First-principles data

We ran HSE06 on strontium gallium oxide (SrGa12O19) (P63mc, #186) and found that its calculated bandgap energy is 4.0 eV. We ran r2SCAN on the (001) face of calcium technetium oxide (CaTcO3) (Pnma, #62) and found that its surface energy per unit area is 1.6 J/m2. We ran r2SCAN+rVV10 on the Na-Cd compound Na8Cd (I4/mmm, #139) and found that its middle principal plasma frequency normalised by the highest is 0.99, its flat-surface solar absorptance is 10 %, its visible light transmittance of a film 10 nm thick is 70 %, its −ε′/ε″ (633 nm) is 6.06, its reflectivity at 633 nm is 91 % and its reflectance difference between polarizations at 633 nm is 0 points. When calcium gold silicide (CaAu4Si2) (Cmmm, #65) is calculated with G₀W₀@r2SCAN, the G0W0 electron lifetime at 2 eV is 15.4 fs, the G0W0 electron inelastic mean free path at 2 eV is 9.6 nm, the G0W0 electron inelastic mean free path at 5 eV is 1.6 nm, the quasihole lifetime at 2 eV from one-shot GW is 11.0 fs and the G0W0 hole inelastic mean free path at 2 eV is 6.5 nm. When aluminate sodalite Ca4Al6O12Te is calculated with DD-RSH-CAM with spin-orbit coupling, the calculated minimum direct energy gap less the fundamental gap with the dielectric-dependent range-separated hybrid DD-RSH-CAM is 0.00 eV. We ran r2SCAN+rVV10 on the (100) surface of Mg2AsN3 (Cmc21) and found that its valence band maximum below the vacuum level is 4.5 eV. When U2Ga3Al (P63/mmc) is calculated with r2SCAN, for the best-conducting or the mean polarisation (remark: above a zero of ε1 at 0.32 eV that is too damped to count), the first plasmon energy E_p (best-conducting or mean polarisation) is 14.83 eV. When Ca4Te3Se (P-4m2) is calculated with r2SCAN+rVV10, the ΔE_f is -1.7 eV atom⁻¹. When double perovskite Ba2NiMoO6 (Fm-3m) (temperature: 300) is calculated with r2SCAN+U, the four-phonon contribution to the total scattering rate of heat-carrying phonons at 300 K (BTE, r2SCAN+U) is 6.7 % and the MFP above which phonons contribute half of κ_L at 300 K from the Boltzmann transport equation with r²SCAN+U is 32.1 nm. We ran r2SCAN on AgReO4 (I41/a) and found that its volume is 14 Å³ per atom. When it is measured, the volume is 14.18 Å³/atom (297 K, diffraction). When a (010)-oriented Zn2GaO2N surface (Cmc21, #36) is calculated with r2SCAN, the valence band maximum below the vacuum level is 5.8 eV. We ran r2SCAN on the Mn-Rh-In compound MnRh4In3 (Im-3m, #229) and found that its calculated density is 10.60 g cm⁻³, its E_hull (compound itself excluded from the hull) is 5 meV per atom, its cohesive energy of the solid is 4.56 eV atom⁻¹ and its total DOS at the Fermi energy is 0.18 per eV per atom. We ran r2SCAN on yttrium cobalt germanide (YCoGe2) (Cmcm, #63) and found that its electrical resistivity due to phonon scattering at 300 K in the direction of highest conductivity (r²SCAN plus any spin-orbit coupling correction) is 14.23 μΩ cm. When terbium antimonide (TbSb) (Pm-3m, #221) is calculated with r2SCAN, for the best-conducting or the mean polarisation (remark: above a zero of ε1 at 1.61 eV that is too damped to count), the first plasmon energy E_p (best-conducting or mean polarisation) is 15.39 eV. We ran Boltzmann transport at a constant relaxation time (r2SCAN's bands fitted to HSE06's, with spin-orbit coupling) on cadmium beryllium telluride (CdBe4Te5) (I-4, #82) (temperature: 900, bands: hse06, doping: 19) and found that its Seebeck coefficient at 900 K and a hole concentration of 10¹⁹ cm⁻³ in the constant relaxation time approximation is 408 μV K⁻¹, its transport effective mass at a hole density of 10¹⁹ cm⁻³ and 900 K is 0.51 m_0, its Fermi surface complexity factor at a hole concentration of 10¹⁹ cm⁻³ and 900 K is 1.9, its p-type PF_max (900 K, τ = 10 fs) is 31.0 μW/(cm K²), its maximum p-type power factor along the best axis at 900 K (τ = 10 fs) is 31.4 μW/(cm K²) and its p-type power factor anisotropy at 900 K (best-axis peak over worst-axis value at the same doping) is 1.0. When AuSbSe (Pca21) (temperature: 300) is calculated with r2SCAN+rVV10, the phonon thermal conductivity along the c axis at 300 K from r2SCAN Boltzmann transport calculations is 4.08 W/m-K. We ran r2SCAN on the (31-1) face of hafnium vanadium carbide (Hf2V2C3) (C2/m, #12) and found that its surface energy per unit area is 2.1 J/m2. We ran r2SCAN+rVV10 on strontium zinc silicide (Sr2Zn3Si) (Fmmm, #69) and found that its ΔE_f is -0.3 eV atom⁻¹. When potassium samarium oxide (KSmO2) (R-3m, #166) is calculated with Boltzmann equation in r2SCAN, the relative coherence contribution to the lattice thermal conductivity at 300 K (BTE, r2SCAN) is 2.00 %, the ratio of maximum to minimum directional lattice thermal conductivity at 300 K from the Boltzmann transport equation with the r2SCAN functional is 2.67, the smallest principal value of the lattice thermal conductivity tensor at 300 K calculated with the r²SCAN functional is 3.49 W/m-K, the mean relative phonon linewidth at 300 K (BTE, r2SCAN) is 2.30 % and the isotropic average of the lattice thermal conductivity tensor at 300 K (Boltzmann transport, r2SCAN meta-GGA) is 7.36 W/m-K. When Hf3C2O (C2/m) is calculated with PBEsol, the calculated bandgap energy is 0.0 eV. When zirconium tantalum silicide (ZrTaSi) (I4/mmm, #139) is calculated with r2SCAN, the electrical resistivity of a square nanowire 8 nm wide at 300 K (r2SCAN) is 36.8 μΩ cm. We ran r2SCAN0 on barium molybdenum oxide (Ba3Mo2O7) (I4/mmm, #139) and found that its calculated bandgap energy is 2.6 eV. When NaSi2N3 (Cmc21, #36) is calculated with r2SCAN with independent particles and G0W0's gap, at 589 nm, the refractive-index anisotropy Δn at 589 nm (when below the direct energy gap) is 0.051 and the real part of the refractive index at 589 nm (provided the direct gap exceeds the photon energy) is 1.90. We ran r2SCAN on calcium indium germanide (Ca4InGe4) (C2/c, #15) and found that its total magnetic moment per atom is 0.0 μB/atom.